DFT-PBEsol run on hcp aluminum finished: volume = 16.3 Å³/atom; vs experiment: Al (Fm-3m): volume = 16.41 Å³/atom (diffraction)
DFT-PBE run on HfTi (C2) finished: volume = 20.0 Å³/atom
DFT (LDA) run on Sn3S2Te (P-3m1) finished: volume = 25.4 Å³/atom
PET-OMat-S (machine-learned potential) run on ferroelectric lithium tantalate, +1.2% biaxial strain in the (0001) plane finished: volume = 11.0 Å³/atom; vs experiment: unstrained LiTaO3 (R3c): volume = 10.56 Å³/atom (diffraction)
PW91 run on alpha-cristobalite-like CO2 (P41212) finished: volume = 7.8 Å³/atom; vs experiment: CO2 (Pa-3): volume = 14.82 Å³/atom (150 K, diffraction)
PET-MAD-S 1.6 (machine-learned potential) run on B2 potassium bromide, at 4 GPa finished: volume = 26.9 Å³/atom; vs experiment: KBr (Fm-3m) at ambient pressure: volume = 35.94 Å³/atom (diffraction)
PET-OMat-S (machine-learned potential) run on Mn2Co3Ni3 (Pmm2) finished: volume = 11.1 Å³/atom
DFT-PBEsol run on Pd2LiBi (P4/mmm), P4/mmm order with 67% unlike pairs finished: volume = 16.7 Å³/atom
DFT (LDA) run on GeBiSbSe4 (I-4m2) finished: volume = 26.4 Å³/atom
DFT-PBEsol run on Ag6TeSe5 (P3m1), +1.5% uniaxial strain along [0001] finished: volume = 25.0 Å³/atom
CHGNet 0.3.0+D3(BJ) (machine-learned potential) run on GaAl2P2As (Imm2) finished: volume = 20.9 Å³/atom
PET-MAD-S 1.6 (machine-learned potential) run on Ag2Bi2Se3S (Imm2) finished: volume = 24.4 Å³/atom
rigid-ion Morse (force field) run on MnZrO3 (R-3), -1.6% uniaxial strain along [1-100] finished: volume = 12.6 Å³/atom
r2SCAN+rVV10 run on PbSnCl4 (P4/nmm) finished: volume = 25.9 Å³/atom
DFT-PBE run on orthorhombic zinc silicon nitride finished: volume = 10.5 Å³/atom
DFT-PBE run on HfSnS4 (Cmmm) finished: volume = 23.4 Å³/atom
DFT-PBEsol run on Pb2Zn3S4Se (R3m) finished: volume = 24.6 Å³/atom
CHGNet 0.3.0 (machine-learned potential) run on Rb2TaNbO6 (Pmm2), at 10 GPa (remark: doubtful) finished: volume = 12.9 Å³/atom
MACE-MPA-0 (machine-learned potential) run on WCrO6 (P4/mmm) finished: volume = 13.6 Å³/atom
rigid-ion Morse (force field) run on orthorhombic-I ZrO2 (Pbca) finished: volume = 11.9 Å³/atom; vs experiment: ZrO2 (P21/c): volume = 11.73 Å³/atom (298 K, diffraction)
DFT-PBE run on LiMg2Pt (Fm-3m) finished: volume = 16.6 Å³/atom
MS2 run on cubic lead titanate, at 12 GPa finished: volume = 11.5 Å³/atom; vs experiment: PbTiO3 (P4mm) at ambient pressure: volume = 12.66 Å³/atom (90 K, diffraction)
PET-OMat-S (machine-learned potential) run on Cs2RbAsBr6 (Fm-3m), +1% biaxial strain in the (001) plane finished: volume = 42.8 Å³/atom
GFN1-xTB (tight binding) run on SnSi2Ge3 (C222) finished: volume = 24.4 Å³/atom